Task: estimate the HSE06@PBE result for Mg2GeSnN4 (space group Pc) (+2% biaxial strain in the (001) plane, other dimensions held).
Answer: calculated bandgap 2.53 eV

Task: estimate the DFT-LDA result for trigonal Se (remark: doubtful: it relaxed to a cell whose proportions differ from the given one's by over 8%).
Answer: calculated bandgap 0.20 eV
Measurements on it find a band gap of 1.84 eV (gray, helical chains).

Q: What does HSE03 give for monoclinic HfZrSe4 (space group Pc)?
A: The calculated bandgap is 0.79 eV.

Task: estimate the SCAN result for trigonal BeZn3S4 (space group P3m1) (ε_biax = +1% in the (11-20) plane).
Answer: calculated bandgap 3.01 eV

Q: What does HSE06@PBE give for orthorhombic Ta2S5 (space group Pmmn)?
A: The calculated bandgap is 1.69 eV.

Task: estimate the DFT (PBEsol) result for orthorhombic Tl2InCl3 (space group Cmmm) (at the lattice parameters of Tl2InBr3).
Answer: calculated bandgap 1.64 eV

Task: estimate the HSE06+D3(BJ)-ATM result for tetragonal LaBiAl2O6 (space group I-42m) (at 1.5 GPa).
Answer: calculated bandgap 3.73 eV

Q: What does GW (G₀W₀@PBE) give for cuprite (Cu2O) (uniaxial strain ∥ [111]: +3%)?
A: The calculated bandgap is 1.20 eV.
When unstrained Cu2O (cuprite, Pn-3m) is measured, the band gap is 2.17 eV (single crystal, 1.2 K, optical absorption).

Task: estimate the DFT (PBE) result for rhombohedral TiTa3 (space group R-3m) (at the lattice parameters of TiMo3).
Answer: calculated bandgap 0.00 eV

Task: estimate the DFT (PBE) result for rhombohedral Zn7Se2Te5 (space group R3m).
Answer: calculated bandgap 0.53 eV

Q: What does HSE06@PBE give for Ge3Si3N8 (space group C2)?
A: The calculated bandgap is 4.22 eV.

Task: estimate the r²SCAN+D3(BJ) result for rhombohedral LiSbTe2 (space group R-3m).
Answer: calculated bandgap 0.96 eV

Task: estimate the DFT (PBE) result for monoclinic Sb2AsPO10 (space group C2) (uniaxial strain ∥ [001]: -0.75%).
Answer: calculated bandgap 2.20 eV

Q: What does r²SCANh give for rhombohedral Ga2TeSe (space group R3m) (remark: doubtful: the step to a band edge, which was taken from another method's bands, may not hold here)?
A: The calculated bandgap is 0.92 eV.
Measurements on GaTe0.5Se0.5 (alloy, monoclinic, C2/m) find a band gap of 1.8 eV (nanostructure, photoluminescence).

Q: What does HSE06 hybrid DFT give for trigonal InGa3Te4 (space group P3m1) (at the lattice parameters of InGa3Se4) (remark: doubtful: the step to a band edge, which was taken from another method's bands, may not hold here)?
A: The calculated bandgap is 0.45 eV.

Task: estimate the HSE06 hybrid DFT result for orthorhombic Pb2HfTiO6 (space group Pmm2) (ε_biax = +2.4% in the (001) plane).
Answer: calculated bandgap 3.41 eV

Task: estimate the PBE+D3(BJ) result for orthorhombic Nb2WMoS8 (space group Pmm2) (ε_biax = -2% in the (010) plane).
Answer: calculated bandgap 0.00 eV

Q: What does DFT (PBEsol) give for trigonal PbSbAsO6 (space group P312) (biaxially strained by +2.4% in the (0001) plane, cell otherwise fixed)?
A: The calculated bandgap is 1.62 eV.

Q: What does r²SCAN+D3(BJ)-ATM+SOC give for pyrite-type IrO2 (ε_biax = +2% in the (111) plane)?
A: The calculated bandgap is 0.00 eV.
Measurements on unstrained IrO2 (rutile, P42/mnm) find a band gap of 0 eV (metallic, no gap).

Task: estimate the r2SCAN meta-GGA result for cubic CaHfO3.
Answer: calculated bandgap 4.29 eV

Task: estimate the vdW-DF result for rhombohedral ScAlO3 (space group R32) (uniaxial strain ∥ [0001]: +2%).
Answer: calculated bandgap 4.48 eV

Task: estimate the HSEsol result for tetragonal CaSn3Se2S2 (space group P4/mmm).
Answer: calculated bandgap 0.00 eV

Q: What does PBE+D3(BJ) give for SnO2 (space group P6222)?
A: The calculated bandgap is 1.75 eV.
Experimentally, SnO2 (phase not stated) has a band gap of 3.6 eV (macroscopic bulk).

Q: What does PW91 give for tetragonal WO3 (space group P4/nmm) (ε_biax = -1.5% in the (100) plane)?
A: The calculated bandgap is 0.36 eV.
Experimentally, unstrained WO3 (phase not stated) has a band gap of 2.8 eV (orthorhombic).